Computed values

AgAlS₂ (silver thioaluminate) in R3̄m, ε_biax = -1% in the (0001) plane
functional: r2SCAN
theoretical direct band gap: 2.435 eV
expt.: unstrained AgAlS2 (I-42d): band gap 3.13 eV (single crystal, room-temperature gap)

VRe₂ in I4/mmm
functional: HISS
atomic volume: 13.8 Å³/atom

V2Cu3Pd3 in C222
functional: mBEEF
remark: not the ground state
theoretical energy band gap: 0.00 eV

Mg₃SnS₄ in P4/mmm
functional: PBEsol+D3(BJ)
density of states N(E) averaged over approximately E_F ± 0.2 eV: 0.023 states/eV per atom

TiTaNbAl₉ in Fmm2
functional: r2SCAN
ρ(300 K): 22.2 uOhm cm

RbIrSe₂ in R3m
functional: PBEsol
atomic volume: 23.6 Å³/atom

chalcopyrite CuTlSe₂
functional: LDA
theoretical energy band gap: 0.00 eV

CuIn in P6/mmm
functional: PBEsol
density of states N(E) averaged over approximately E_F ± 0.2 eV: 0.334 states/eV per atom
free-carrier plasma energy averaged over all directions: 6.507 eV
free-carrier plasma energy in the ab plane: 6.198 eV
intraband plasma energy for polarisation parallel to the c axis: 7.085 eV
orientation-averaged ρλ product: 11.39 10⁻¹⁶ Ω m²
in-plane ρλ product: 12.09 10⁻¹⁶ Ω m²

Mg₄RhAg in P4/mmm
functional: r2SCAN
density of states N(E) averaged over approximately E_F ± 0.2 eV: 0.264 states/eV per atom

V₈Rh in I4/mmm, [001] axis strained by +2.4%, remaining dimensions unchanged
functional: r2SCAN
remark: without LO-TO splitting
highest Γ-point phonon frequency: 319 cm-1

CaYPS in R3m
functional: r2SCAN
remark: without LO-TO splitting
highest Γ-point phonon frequency: 303 cm-1

SrHfO₃ (strontium hafnium oxide) in Cmcm, ε_biax = -1% in the (001) plane
functional: r2SCAN
static dielectric constant κ: 34.8
expt.: unstrained SrHfO3 (Pnma): static permittivity 28 (single crystal)

Ti₃AuN in Pm3̄m, ε_biax = +1% in the (001) plane
functional: PET-OMat-S (machine-learned potential)
E_strained − E_unstrained: 2.774 meV per atom
mean in-plane normal stress in the tension-positive convention: 3.127 GPa

Ta₃Pt₄ in I4/mmm
functional: PBEsol
lowest optical-branch frequency at the BZ center (negative for an imaginary mode): 71.61 cm-1

1T-platinum ditelluride, -1% [112̄0] uniaxial strain
functional: LDA
atomic volume: 24.1 Å³/atom
expt.: unstrained PtTe2 (P-3m1): volume 24.43 Å³/atom (diffraction)

SnGeSeTe in P2₁/m
functional: r²SCAN+rVV10
cell parameter a: 4.822 Å
cell parameter along the b axis: 4.097 Å
cell parameter along the c axis: 11.41 Å
crystal density: 5.865 g/cm3
mean nearest-neighbour distance: 2.693 Å
lattice angle β of the conventional cell: 90.59 degrees

CdTaN₂ in P4/mmm
functional: PET-OMat-S (machine-learned potential)
B_0: 235 GPa

ZrCoCuZn in F4̄3m
functional: RPA@PBEsol
remark: doubtful: it includes the strain energy of another functional's geometry
formation energy: -0.16 eV atom⁻¹

Ti2HfNbRu4 in P4/mmm
functional: MACE-MPA-0 (machine-learned potential)
elastic stiffness coefficient c44: 62.60 GPa
Poisson's ratio from the Hill-averaged bulk and shear moduli: 0.344
polycrystalline longitudinal elastic wave velocity v_l: 5.295 km s⁻¹
v_t (polycrystal): 2.581 km s⁻¹
Debye temperature derived from elastic moduli: 345.9 K

Pt₁₀PdAu in C2/m
functional: OFR2
density of states N(E) averaged over approximately E_F ± 0.4 eV: 1.400 states/eV per atom

CsCaP in P4/nmm, 4 GPa
functional: r2SCAN
cell parameter a: 4.882 Å
cell parameter along the c axis: 7.745 Å
crystal density: 3.670 g/cm3
mean nearest-neighbour distance: 3.018 Å
shortest bond length from P to its first coordination sphere: 2.822 Å
d_max from P to its first coordination shell: 2.822 Å

YPdAu4 in F-43m
functional: PET-MAD-S 1.6 (machine-learned potential)
modulus of rigidity (Hill average): 38.18 GPa
Hill-averaged Young's modulus: 104.4 GPa
elastic stiffness coefficient c11: 173.8 GPa
elastic stiffness coefficient c12: 110.4 GPa
elastic stiffness coefficient c44: 43.24 GPa
Poisson's ratio from the Hill-averaged bulk and shear moduli: 0.368

B2 cobalt monoaluminide
functional: PBEsol
remark: without LO-TO splitting
highest Γ-point phonon frequency: 342 cm-1

NaPd₃B in P6/mmm
functional: PET-OMAD-S (machine-learned potential)
formation energy: -0.31 eV atom⁻¹

Ba2AuAs in R-3m
functional: BEEF-vdW
modulus of rigidity (Hill average): 12.67 GPa
Hill-averaged Young's modulus: 31.89 GPa
relative total energy (Fm3̄m phase taken as zero): 7.96 meV per atom
Poisson's ratio from the Hill-averaged bulk and shear moduli: 0.258
polycrystalline longitudinal elastic wave velocity v_l: 2.614 km s⁻¹

NbVO5 in Pmn21, +2.4% biaxial strain in the (001) plane
functional: vdW-DF3-opt1
E_strained − E_unstrained: 7.630 meV per atom
mean in-plane normal stress in the tension-positive convention: 3.854 GPa

Lu₄SiGe₃S₄ in I4̄2m
functional: r2SCAN
crystal density: 7.636 g/cm3
mean nearest-neighbour distance: 2.668 Å
cell parameter a: 5.208 Å
cell parameter along the c axis: 17.22 Å
average distance from Ge to its 4 nearest neighbors: 2.604 Å
average distance from Si to its 4 nearest neighbors: 2.604 Å

monoclinic zirconium(IV) oxide, -2.4% [010] uniaxial strain
functional: r2SCAN
E_strained − E_unstrained: 4.569 meV per atom
σ (uniaxial, tension positive): -5.060 GPa

Pd₅Hf in Cmmm, lattice fixed to that of Pd₅Zn
functional: r2SCAN
mean nearest-neighbour distance: 2.715 Å
⟨d⟩ from the Hf site to its 12 NNs: 2.740 Å

CsAg₂I₃ in Immm
functional: PBEsol
B_0: 22 GPa

CaAlLaGa in F4̄3m
functional: PBEsol
lowest optical-branch frequency at the BZ center (negative for an imaginary mode): 115.1 cm-1
electron-phonon coupling parameter: 0.770
mean free path of electrons at 300 K: 3.067 nm

YSc₂InN₄ in I4̄m2
functional: PBEsol
conduction-band effective mass: 0.28 m0